* trigonal Al₃B₅P₈ (P3m1, trigonal): r²SCAN density of states within about 0.4 eV of the Fermi energy 0.190 states/eV per atom
* rhombohedral Co₃Ir₂Si₁₀ (R3̄m, rhombohedral), -0.8% biaxial strain in the (010) plane: GGA-PBEsol density of states within about 0.4 eV of the Fermi energy 0.334 states/eV per atom, E_strained − E_unstrained 1.488 meV per atom, mean in-plane normal stress in the tension-positive convention -2.203 GPa
* tetragonal Fe₂PtNi (P4mm, tetragonal), +2% uniaxial strain along [001]: GGA-PBEsol density of states within about 0.4 eV of the Fermi energy 0.810 states/eV per atom, spin polarization near the Fermi level -41.85 %, maximum site-projected spin moment 2.744 μ_B, E_strained − E_unstrained 2.834 meV per atom, uniaxial tensile stress (negative in compression) 4.085 GPa
* orthorhombic IrMoO₅ (Pmma, orthorhombic), +2.4% shear strain between [001] and [010]: optB88-vdW density of states within about 0.4 eV of the Fermi energy 0.401 states/eV per atom, E_strained − E_unstrained 1.362 meV per atom, τ 1.544 GPa
* monoclinic Cu₃CdGe₄O₈ (Pm, monoclinic): GGA-PBE density of states within about 0.4 eV of the Fermi energy 0.464 states/eV per atom
* TaCr5N6 (P-6m2): GGA-PBE density of states within about 0.4 eV of the Fermi energy 0.679 states/eV per atom
* modified-fluorite RuO₂: r²SCAN density of states within about 0.4 eV of the Fermi energy 0.465 states/eV per atom, G_VRH 165.2 GPa, isotropic Young's modulus in the Voigt–Reuss–Hill (VRH) scheme 421.3 GPa, elastic stiffness constant C11 508.9 GPa, elastic stiffness constant C12 213.4 GPa, elastic stiffness constant C44 178.0 GPa; vs measured: C44 = 144 GPa (Brillouin scattering)
* trigonal Hf₄ZrNbN₆ (P3m1, trigonal), +3% biaxial strain in the (0001) plane: r²SCAN density of states within about 0.4 eV of the Fermi energy 0.312 states/eV per atom, E_strained − E_unstrained 27.93 meV per atom, mean in-plane normal stress in the tension-positive convention 12.90 GPa
* hexagonal MoCo₂ (P6₃/mmc, hexagonal), on the lattice of TaCo2: GGA-PBE density of states within about 0.4 eV of the Fermi energy 1.435 states/eV per atom, spin polarization near the Fermi level -18.54 %, maximum site-projected spin moment 1.444 μ_B
* orthorhombic Y₂CoZn₄Pb₄ (Pmm2, orthorhombic), +1% biaxial strain in the (010) plane: GGA-PBE density of states within about 0.4 eV of the Fermi energy 0.506 states/eV per atom, E_strained − E_unstrained 1.352 meV per atom, mean in-plane normal stress in the tension-positive convention 0.859 GPa
* hexagonal W₃ZrS₄Se₄ (P6̄m2, hexagonal): rSCAN density of states within about 0.4 eV of the Fermi energy 0.194 states/eV per atom
* tetragonal TaP₄ (P4/mmm, tetragonal): GGA-PBE (remark: doubtful) density of states within about 0.4 eV of the Fermi energy 0.370 states/eV per atom